{"compound": "ZnLaNi₂As₂", "space_group": "P-3m1", "method": "BLYP", "V/N [A^3/atom]": 18.3}
{"compound": "zinc-blende BP", "space_group": "F-43m", "system": "[001] axis strained uniaxially by -3.6%", "measured": "unstrained BP (F-43m): volume 11.77 Å³/atom (diffraction)", "method": "DFT (r2SCAN)", "V/N [A^3/atom]": 11.4}
{"compound": "BeAg₂IBr₃", "space_group": "Cm", "method": "DFT (PBEsol)", "V/N [A^3/atom]": 29.5}
{"compound": "CsAlSeS", "space_group": "Ama2", "system": "[001] axis strained uniaxially by +0.5%", "method": "DFT-LDA", "V/N [A^3/atom]": 32.9}